Calculated properties

According to r2SCAN+rVV10, PbCuI$_{3}$ (R$\bar{3}$, No. 148) has a volume of 36.5 Å³ per atom.

According to PBEsol, HfNiBe (Pnma, No. 62) has a volume of 12.9 Å³ per atom.

Experimentally, YNi (Pnma) has a volume of 20.34 Å³/atom (diffraction). At the r2SCAN level, YNi (Cmcm, No. 63) shows a volume of 20.1 Å³ per atom.

At the HSE06 level, TlMoCl6 (Cm) shows a volume of 32.1 Å³ per atom.

At the r2SCAN level, Mg$_{4}$(CN$_{2}$)$_{3}$(N$_{3}$)$_{2}$ (R$\bar{3}$m, No. 166) shows a volume of 11.8 Å³ per atom.

At the r2SCAN level, HfWOs (P4mm, No. 99) shows a volume of 16.7 Å³ per atom.

At the PBE level, ThAl$_{2}$C (P6$_{3}$/mmc, No. 194) shows a volume of 19.3 Å³ per atom.

At the r2SCAN level, EuMg$_{2}$FeH$_{8}$ (P$\bar{3}$m1, No. 164) shows a volume of 9.1 Å³ per atom.

At the r2SCAN level, Li$_{7}$Ge$_{2}$AsO$_{10}$ (C2/m, No. 12) shows a volume of 8.3 Å³ per atom.

At the optB86b-vdW level, vacancy-ordered double perovskite Cs$_{2}$TeI$_{6}$ shows a volume of 44.1 Å³ per atom.

At the r2SCAN level, KNbWO$_{6}$ (Imma, No. 74) shows a volume of 15.4 Å³ per atom.

According to r2SCAN, Co$_{2}$HfAl (Fm$\bar{3}$m, No. 225) has a volume of 13.7 Å³ per atom.

According to r2SCAN, WCoP2 (P63/mmc) has a volume of 13.1 Å³ per atom.

According to r2SCAN, D022 NbAl$_{3}$ has a volume of 15.8 Å³ per atom.

At the r2SCAN level, Mn$_{4}$CuGa$_{3}$ (I4/mmm, No. 139) shows a volume of 14.2 Å³ per atom.

According to PBE, Tl$_{3}$FeF$_{6}$ (R$\bar{3}$, No. 148) has a volume of 19.4 Å³ per atom.